Calculated properties

Ir4Mg3In5 in P-43m
functional: r2SCAN+rVV10
volume: 20.5 Å³/atom

Zr₃GeO₈ in C2/m
functional: PET-MAD-S 1.6 (machine-learned potential)
volume: 11.9 Å³/atom
experiment: Zr3GeO8 (I-42m): volume = 10.91 Å³/atom (diffraction)

Fe2Co in P-3m1, +3% biaxial strain in the (0001) plane
functional: DFT-HSE06
volume: 12.4 Å³/atom

CaNiSi₂ in P6₃/mmc
functional: AM05
volume: 16.8 Å³/atom

TaVIr₂O₈ in Immm, +0.5% biaxial strain in the (001) plane
functional: N12
volume: 10.7 Å³/atom

W₂AuPd₃ in Pmm2, +1.6% uniaxial strain along [001]
functional: DFT-PBEsol
volume: 15.1 Å³/atom

HfNb2 in P-62m
functional: DFT-PBEsol
volume: 19.0 Å³/atom

NaBi₂TaO₆ in R3, -3% biaxial strain in the (10-10) plane
functional: AM05
volume: 14.0 Å³/atom

W₃VSi₂C₆ in P3m1, at 2.5 GPa
functional: mBEEF
volume: 11.5 Å³/atom

LiIn₃ in I4/mmm
functional: OFR2
volume: 22.4 Å³/atom

BaSeSO₆ in R3
functional: optPBE-vdW
volume: 21.8 Å³/atom

LuSeF in Cmcm
functional: DFT-r2SCAN
volume: 20.5 Å³/atom

Pb2MgSSe2 in Imm2
functional: MACE-MPA-0 (machine-learned potential)
volume: 26.1 Å³/atom

TiNb2B4 in Immm
functional: PET-OMAD-S (machine-learned potential)
volume: 10.0 Å³/atom

Al₃B₂As₅ in R3m, -1.2% biaxial strain in the (10-10) plane
functional: MS0
volume: 18.9 Å³/atom

CuInSn in P4/nmm
functional: DFT-r2SCAN
volume: 21.4 Å³/atom

Sc2NS in R-3m
functional: r2SCAN-L
volume: 14.3 Å³/atom

ordered Mg₀.₅Cd₀.₅O in I4̄2d
functional: PET-OMAD-S (machine-learned potential)
volume: 13.9 Å³/atom

Mg2SeTe in P3m1, at 4.5 GPa
functional: DFT-r2SCAN
volume: 27.3 Å³/atom

Co₂NiGe₂ in R3m, +0.8% uniaxial strain along [11-20]
functional: DFT-r2SCAN
volume: 11.8 Å³/atom

RbScC₂S₅O in P1
functional: DFT-PBEsol
volume: 21.7 Å³/atom

hawleyite (cadmium sulfide), -0.5% uniaxial strain along [001]
functional: PET-OMat-S (machine-learned potential)
volume: 26.1 Å³/atom
experiment: unstrained CdS (F-43m): volume = 24.81 Å³/atom (diffraction)

sulfur (S) in P3₂21
functional: PET-OMat-S+D3(BJ) (machine-learned potential)
remark: doubtful: it relaxed to a cell whose proportions differ from the given one's by over 8%
volume: 23.3 Å³/atom
experiment: S (Fddd): volume = 25.76 Å³/atom (298 K, diffraction)

Cd₅HgSe₆ in P3m1
functional: DFT-PBEsol
volume: 28.3 Å³/atom